According to DFT-PBEsol, AgGaTe2 (I4/mcm) has an electronic density of states near the Fermi level (within about 0.2 eV) of 0.182 states/eV per atom.
According to DFT-HSE06, InAl3As2P2 (P3m1) (-1.5% uniaxial strain along [11-20]) has a theoretical band gap of 2.1 eV.
When unstrained PdCu3 (Pm-3m) is measured, the volume is 12.56 Å³/atom (diffraction). According to vdW-DF2, Cu3Au-type PdCu3 (-3% uniaxial strain along [111]) has an average volume per atom of 14 Å³ per atom.
According to DFT-r2SCAN, Co8P8Te5Se3 (P1) (-3% biaxial strain in the (001) plane) has a hole effective mass mh* harmonically averaged over directions of 0.451 mₑ, a ΔE vs. the undeformed cell of 32.66 meV atom⁻¹ and an average in-plane normal stress (+ tensile, − compressive) of -11.53 GPa.
According to DFT-PBEsol, NpNi2 (R-3m) (+1.5% uniaxial strain along [0001], other dimensions held) (remark: doubtful: the result may have an error that comes from the set-up or the analysis) has a largest local spin magnetic moment μ_spin of 3.012 μB.
At the MS1 level, SrPdSi2 (Cmcm) shows an electronic density of states near the Fermi level (within about 0.2 eV) of 0.401 states/eV per atom.
At the EAM (force field) level, TaWCo9Cu (R3m) shows a C44 of 48.71 GPa, a Voigt-Reuss-Hill Poisson ratio ν_VRH of 0.388, an aggregate compressional wave velocity VP of 4.719 km s⁻¹, a polycrystalline transverse sound velocity of 2.019 km s⁻¹ and a θD^el of 296.8 K.
According to PBEsol+DMFT, TiVAs (P-62m) has a largest long-lived d-shell local moment in the paramagnetic state of 0.795 μB, an instantaneous d-shell moment (maximum over sites) of 2.053 μB and a mass enhancement m*/m of 1.630.
In experiments on unstrained ZnTe (cubic, F-43m), the band gap is 2.26 eV (300 K). At the QSGW level, zinc telluride (ZnTe) (P6_422) (-2.4% biaxial strain in the (11-20) plane) shows a theoretical lowest direct band-gap energy E_dir of 1.702 eV.
According to DFT-HSE06, Sr2CaMgCl8 (Cmmm) (-1% biaxial strain in the (100) plane) has a longest Cl–neighbour distance in the first coordination sphere of 2.883 Å and a (100) out-of-plane strain of 0.516 %.
At the GAM level, LiInGeSe4 (I-4) shows a hole effective mass mh* harmonically averaged over directions of 0.481 mₑ.
According to LAK, Ta4Mo (R-3m) has a theoretical band gap of 0.0 eV.
According to PET-OMAD-S (machine-learned potential), potassium bromoplatinate (K2PtBr6) (P4/mnc) (+1.5% biaxial strain in the (001) plane) has a ΔE vs. the undeformed cell of 0.612 meV atom⁻¹ and an average in-plane normal stress (+ tensile, − compressive) of 0.205 GPa.
At the B3PW91 level, AgBi2S3F (P2_1/m) shows a theoretical band gap of 1.6 eV.
According to rVV10, Au3Ga3Se4Te2 (Cm) (on the lattice of In3Ga3Se4Te2) has an electronic density of states near the Fermi level (within about 0.4 eV) of 0.381 states/eV per atom.
At the DFT-r2SCAN level, V4Pd4AgAu3 (C2) (remark: doubtful: it includes the strain energy of another functional's geometry) shows a formation energy per atom of -0.1 eV per atom.
According to r²SCAN+rVV10, Sc4IrCu3 (I4/mmm) (I4/mmm order with 42% unlike pairs) has a formation energy per atom of -0.5 eV per atom.
At the DFT-r2SCAN level, SrNiGa6 (P4/mmm) (on the lattice of CaNiGa6) shows an electronic density of states near the Fermi level (within about 0.2 eV) of 0.243 states/eV per atom, a Voigt–Reuss–Hill shear modulus of 44.23 GPa, a Hill Young's modulus EH of 114.0 GPa, a C11 of 160.0 GPa, a C12 of 38.92 GPa and a C13 of 65.25 GPa.
At the rVV10 level, C4N5Se3 (P-1) shows a theoretical band gap of 0.0 eV.
According to DFT-r2SCAN, CaCdNb4O12 (C2/m) (-1% uniaxial strain along [010]) (remark: doubtful) has a hole effective mass mh* harmonically averaged over directions of 1.925 mₑ.
At the DFT-HSE06 level, HfZrVTe6 (Cm) shows a magnetic moment per atom of 0.2 μ_B/atom.
According to DFT-PBEsol, LiLuTe2 (R-3m) has a formation energy per atom of -1.2 eV per atom.
Experimentally, SrCu2O3 (Cmmm) has a = 3.93 Å (290 K, powder X-ray diffraction, on the paper's own axes). According to DFT-r2SCAN, SrCu2O3 (Cmmm) has a lattice parameter a of 3.932 Å, a cell parameter along the b axis of 11.50 Å, a c of 3.516 Å, a ρ of 5.486 g/cm^3, an average nearest-neighbour interatomic distance of 2.019 Å and a shortest bond length from O to its first coordination sphere of 1.895 Å.
According to DFT (LDA), Ti3NbFe2 (P4/mmm) has an average volume per atom of 14 Å³ per atom.